crystal	symmetry	case	method	remark	result	observed
FeNi<sub>3</sub>	Pmmn, No. 59	(1 0 0) slab, 6.0 Å film	PW91	-	net magnetic moment μ 1.2 μB/atom	-
CaN<sub>2</sub> (calcium pernitride)	I4/mmm, No. 139	-	GGA-PBE	-	DOS within ~0.4 eV of E<sub>F</sub> 0.477 states/eV per atom	-
hcp cobalt metal	P6<sub>3</sub>/mmc, No. 194	-	r²SCAN	-	DOS within ~0.2 eV of E<sub>F</sub> 0.775 states/eV per atom; average electron speed at the Fermi level 3.614 10⁵ m/s; spin polarization near E<sub>F</sub> -68.31 %; largest atomic spin magnetic moment 1.897 μB	ordered moment 1.71 μB (powder, for Co)
ZnMg<sub>3</sub>O<sub>4</sub>	Cmmm, No. 65	-	B3LYP	-	calculated largest energy gap near the Fermi level 5.732 eV; calculated ε(lowest unoccupied) − ε(highest occupied) 5.732 eV	-
AlGaSc<sub>2</sub>O<sub>6</sub>	R3, No. 146	Al<sub>Sc</sub>[0] center (site 2 of 2), 40-atom cell	GGA-PBEsol	-	avg. 1NN radial relaxation around the defect (+ outward, − inward) -0.118 Å; displacement d<sub>max</sub> of the most displaced host atom 0.151 Å	-
Sn<sub>3</sub>CdO<sub>4</sub>	-	Al<sub>Sn</sub> center (site 1 of 2) in a sheet, 16.7% Al	GGA-PBEsol	doubtful: the average over energy may be far from the value at the Fermi level itself, and can even change the other way	DOS within ~0.4 eV of E<sub>F</sub> 0.175 states/eV per atom	-
TiHf<sub>3</sub>C<sub>4</sub>	R-3m, No. 166	(11-20) slab, 6.4 Å film	SevenNet-l3i5 (machine-learned potential)	-	surface energy 3.1 J m⁻²	-
Ge<sub>5</sub>Si<sub>2</sub>C	P3m1, No. 156	(11-20) slab, 5.6 Å film	DFT-LDA	-	workfunction 4.7 eV	-
ZrTa<sub>2</sub>N<sub>3</sub>	P-62m, No. 189	(10-10) slab, 13.7 Å film	GGA-PBE	-	surface energy 2.8 J m⁻²	-
InAlS3	Cm	sheet, 2 layers	PBE+D3	-	calculated E<sub>gap</sub> 1.2 eV	-
Heusler SnFe<sub>2</sub>Ti	Fm-3m, No. 225	Sn<sub>Ti</sub>[0] center, 32-atom cell, from the pure elements	rSCAN	doubtful: it includes the strain energy of another functional's geometry	E<sub>f</sub> 2.7 eV	-
GaInPSb	R3m, No. 160	(11-20) slab, 4.3 Å film	GGA-PBE	-	ionization potential (IP) 5.2 eV	-
TiAg<sub>2</sub>BaS<sub>4</sub>	I222, No. 23	Ti<sub>Ag</sub>[0] center, 32-atom cell, from the pure elements	r2SCAN+D3(BJ)	doubtful: it includes the strain energy of another functional's geometry	E<sub>f</sub> -0.7 eV	-
AlCuCo	F-43m, No. 216	-	GGA-PBE	-	calculated E<sub>gap</sub> 0.0 eV	-
CaH<sub>4</sub>CdO<sub>4</sub>	P2/m, No. 10	two-dimensional structure, 3 layers	HSE06@PBE	-	ionization potential (IP) 5.9 eV	-
orthorhombic germanium(II) sulfide	Pnma, No. 62	two-dimensional structure, 3 layers	rev-vdW-DF2	doubtful	cleaving energy 0.5 J m⁻²	-
alpha-Sn	Fd-3m	(111) surface, 18.8 Å film, hydrogen-capped	GGA-PBEsol	-	workfunction 4.5 eV	-
TaAl	P-6m2	(11-20) surface, 8.8 Å film	r²SCAN	-	workfunction 3.8 eV	-
alpha-PbMgNa<sub>2</sub>	-	-	GGA-PBE	-	cell volume per atom 29 A^3/atom	volume 28.75 Å³/atom (293 K, diffraction)
α-quartz silicon dioxide	P3<sub>2</sub>21, No. 154	(0001) slab, 9.1 Å film	GGA-PBE	doubtful: it includes the strain energy of another functional's geometry	surface energy 2.3 J m⁻²	SiO2 (quartz, P3121): mean surface energy 0.78 J/m² (powder)
rhombohedral chromium(III) bromide	-	V<sub>Cr</sub>[0] center, 32-atom cell	r²SCAN	-	calculated largest energy gap near the Fermi level 1.562 eV; calculated ε(lowest unoccupied) − ε(highest occupied) 0.020 eV	undoped CrBr3 (R-3): optical gap 1.68 eV (4.2 K, optical absorption)
WTi<sub>2</sub>Si<sub>6</sub>	C2/m, No. 12	(1 0 0) slab, 8.1 Å film	PET-MAD-S 1.6 (machine-learned potential)	-	surface energy 1.6 J m⁻²	-
Ge<sub>6</sub>SiC	P3m1, No. 156	(11-20) slab, 5.7 Å film	DFT-LDA	doubtful: it includes the strain energy of another functional's geometry	surface energy 0.9 J m⁻²	-
Al<sub>2</sub>CoRh	P4/mmm, No. 123	-	PET-OMat-S (machine-learned potential)	without LO-TO splitting	maximum zone-center phonon frequency (no LO-TO splitting) 403 cm^-1	-
Ga<sub>4</sub>SeS<sub>3</sub>	Cm, No. 8	two-dimensional structure, 2 layers	r2SCAN+rVV10	doubtful	electron affinity χ 3.8 eV	-
hcp Mg	P63/mmc	-	GGA-PBEsol	-	DOS within ~0.4 eV of E<sub>F</sub> 0.390 states/eV per atom	-
C40 tantalum disilicide	-	(0001) slab, 8.7 Å film	vdW-DF2	-	workfunction 4.2 eV	TaSi2 (P6222): work function 4.71 eV (298 K)
tetragonal tungstic oxide	P4/nmm, No. 129	Cu<sub>i</sub>[0] center, 32-atom cell, O-rich	BLYP	doubtful: it includes the strain energy of another functional's geometry	E<sub>f</sub> 1.5 eV	-
CsRb3F4	Pm-3m	-	r²SCAN	-	transverse wave speed c<sub>T</sub> in a polycrystalline solid 1.774 km/s; θ<sub>D</sub> from the mean sound velocity 205.3 K	-
rhombohedral elemental antimony	-	-	GGA-PBE	-	cell length a 4.379 Å; lattice parameter c 11.48 Å; density ρ 6.365 g/cc; average distance from each atom to its closest neighbor 2.954 Å; shortest interatomic contact 2.954 Å	a = 4.31, c = 11.25 Å (rhombohedral), density 6.7 g/cm³ (antimony, A7 (arsenic type))
TiVO4	Cmmm	(100) surface, 6.5 Å film	GGA-PBE	-	average distance from each atom to its closest neighbor 1.834 Å; z<sub>max</sub> − z<sub>min</sub> of the slab's atomic positions 6.099 Å; shortest interatomic contact 1.740 Å	-
TiHfC<sub>2</sub>	R-3m, No. 166	Ta<sub>Ti</sub> center, 1 in 7	PET-OMat-S (machine-learned potential)	-	substitution energy -0.3 eV	-